First-principles data

- Ba<sub>2</sub>SrTi<sub>3</sub>O<sub>9</sub> in P4mm, V<sub>Ti</sub>[0] (site 1 of 3), 30-atom cell: LDA (remark: doubtful: the moment doesn't fit the electron count, so bands are partly filled on this k-mesh) total spin magnetic moment of the cell 3.826 μB, largest local magnetic moment (spin contribution) 0.551 μB
- Au2InSnBi2 in R3m, As substituting for Bi (site 1 of 2), 25% As: revPBE DOS within ~0.4 eV of E<sub>F</sub> 0.422 states/eV per atom
- BaAg2HfO4 in C2/m: PBEsol a 12.49 Å, b-axis lattice constant 3.388 Å, c 6.684 Å, crystal density 7.077 g cm⁻³, mean nearest-neighbour distance 2.100 Å, β (conventional cell) 98.74 °
- cadmium thioaluminate in I-4, Mg<sub>Al</sub> (site 1 of 2), 1 in 10: LDA substitution energy E<sub>sub</sub> 1.6 eV
- β-Ge3N4 in P63/m, (0001) surface, 4.7 Å film: HSE06@PBE electron affinity 5.6 eV
- SnGeSi<sub>2</sub>O<sub>8</sub> in P1, Al<sub>Si</sub> (site 2 of 2), 1 in 4: r²SCAN computed width of the largest electronic gap close to E<sub>F</sub> 3.468 eV, computed electronic gap between occupied and empty levels 0.251 eV
- molybdenum diarsenide in C2/m, (1 0 0) surface, 7.9 Å film: PBEsol workfunction 4.6 eV
- TiPtSi in F-43m, (110) surface, 10.4 Å film: HSEsol IP 4.5 eV
- SZO in Pnma, (1 0 0) surface, 11.6 Å film: PBE IP 5.9 eV
- ZrAlC<sub>2</sub> in P4/mmm, (1 1 0) surface, 6.8 Å film: PBEsol DOS within ~0.2 eV of E<sub>F</sub> 0.581 states/eV per atom
- Ge<sub>5</sub>STe<sub>4</sub> in Cm, (0 1 0) surface, 6.1 Å film: LDA IP 4.9 eV
- theta-Al2Cu in I4/mcm, Ga substituting for Al, 1 in 16: PBE DOS within ~0.4 eV of E<sub>F</sub> 0.349 states/eV per atom
- Fe<sub>2</sub>Co<sub>2</sub>Ni in Imm2: PBE (remark: doubtful: the cell and its end members may not have kept one structure) Fe<sub>2</sub>Ni<sub>3</sub>–Fe<sub>2</sub>Co<sub>3</sub> mixing energy (Immm endmembers as reference) 51.51 meV per atom
- Ga<sub>2</sub>TeS in R3m: r2SCAN+D3(BJ) hole effective mass m<sub>h</sub>* harmonically averaged over directions 0.425 mₑ
- SiAl<sub>2</sub> in I4/mmm, Zn<sub>Al</sub>, 1 in 18: LDA DOS within ~0.4 eV of E<sub>F</sub> 0.414 states/eV per atom
- KNaTe in Pnma: PBE a 8.643 Å, b-axis lattice constant 5.148 Å, c 9.386 Å, crystal density 3.017 g cm⁻³, mean nearest-neighbour distance 3.292 Å, shortest interatomic distance 3.157 Å; vs experiment: a = 8.521, b = 5.134, c = 9.265 Å (diffraction, on the paper's own axes)
- InGaPAs in Pm, (0 1 0) surface, 10.2 Å film: PBEsol mean nearest-neighbour distance 2.417 Å, distance between the top and bottom atomic planes of the slab 8.948 Å, shortest interatomic distance 2.319 Å
- GeSb2Te4 in R3m: r2SCAN+rVV10 atomic volume 31 Å3/atom
- 1T-hafnium diselenide in P-3m1, 2D sheet, 3 layers: rev-vdW-DF2 computed E<sub>g</sub> (direct) 1.350 eV; vs experiment: bulk HfSe2 (1T, P-3m1): smallest direct gap 2.02 eV (reflectivity)
- HgZnS<sub>2</sub> in P3m1, (11-20) surface, 5.9 Å film: PBE (remark: doubtful: it includes the strain energy of another functional's geometry) surface energy σ 0.2 J m-2
- K<sub>2</sub>Na<sub>3</sub>Cl<sub>5</sub> in I4/mmm: r²SCAN min. optical phonon freq. at Γ (imag. as negative) 40.33 cm-1
- ε-Au<sub>3</sub>In, (1 0 0) surface, 7.2 Å film: PBE workfunction 4.8 eV
- CoPtGeSi in Pmn2<sub>1</sub>, (1 0 0) surface, 5.2 Å film: PBEsol mean nearest-neighbour distance 2.303 Å, distance between the top and bottom atomic planes of the slab 3.539 Å, shortest interatomic distance 2.230 Å
- HfTiSi2 in P21/m, (010) surface, 7.4 Å film: PBE surface energy σ 1.9 J m-2
- LaMnSi in P4/nmm, (1 0 0) surface, 8.0 Å film: CHGNet 0.3.0 (machine-learned potential) surface energy σ 0.8 J m-2
- cubic barium zirconate in Pm-3m, Bi<sub>Zr</sub>, 1 in 8: vdW-DF-cx (remark: doubtful) total spin magnetic moment of the cell 0.406 μB, largest local magnetic moment (spin contribution) 0.073 μB
- tausonite (STO): r²SCAN a 3.907 Å; vs experiment: a = 3.905 Å (cubic perovskite, single crystal, XRD)
- TiMo in C2/m, (1 1 0) surface, 6.9 Å film: PBE DOS within ~0.2 eV of E<sub>F</sub> 1.171 states/eV per atom
- La4Y2O9 in C2/m, (001) surface, 8.8 Å film: LDA electron affinity 1.8 eV
- Ti3O5 in Cmcm, (001) surface, 14.9 Å film: r²SCAN (remark: doubtful) workfunction 3.1 eV
- Ga<sub>2</sub>PAs in P3m1, (11-20) surface, 3.9 Å film: PBEsol IP 5.7 eV
- palladium tetrafluoride in I4<sub>1</sub>md, (1 0 0) surface, 9.9 Å film: PBE workfunction 8.6 eV